Task: estimate the PW91 result for CuCrS2 (space group R3m).
Answer: magnetic moment per atom 0.8 μB/atom

Task: estimate the HSEsol result for LaScO3 (space group P-3m1).
Answer: calculated Eg (direct) 4.571 eV
In the lab, LaScO3 (Pnma) shows a band gap of 6.0 eV (onset of optical conductivity).

Q: What does PET-OMat-S (machine-learned potential) give for CrMoNi6 (space group Pmm2)?
A: The cell volume per atom is 11 Å³ per atom.

Task: estimate the GW (G₀W₀@PBE) result for In2AlN3 (space group P-3m1) (at a pressure of 2 GPa).
Answer: calculated band gap Eg 1.7 eV

Task: estimate the PET-MAD-S 1.6 (machine-learned potential) result for Zr2Nb2Si3Ge (space group Pm).
Answer: bulk modulus 152 GPa

Task: estimate the MACE-MPA-0 (machine-learned potential) result for Fe6CoPt5 (space group P4/mmm).
Answer: cell volume per atom 14 Å³ per atom

Task: estimate the DFT (PBEsol) result for LaLuO3 (space group P3m1).
Answer: static k value 21
Measurements on LaLuO3 (perovskite, Pnma) find a static permittivity of 22 (single crystal).

Task: estimate the DFT (r2SCAN) result for WMo3N4 (space group P63mc) (+1% (0001) biaxial strain).
Answer: calculated band gap Eg 0.0 eV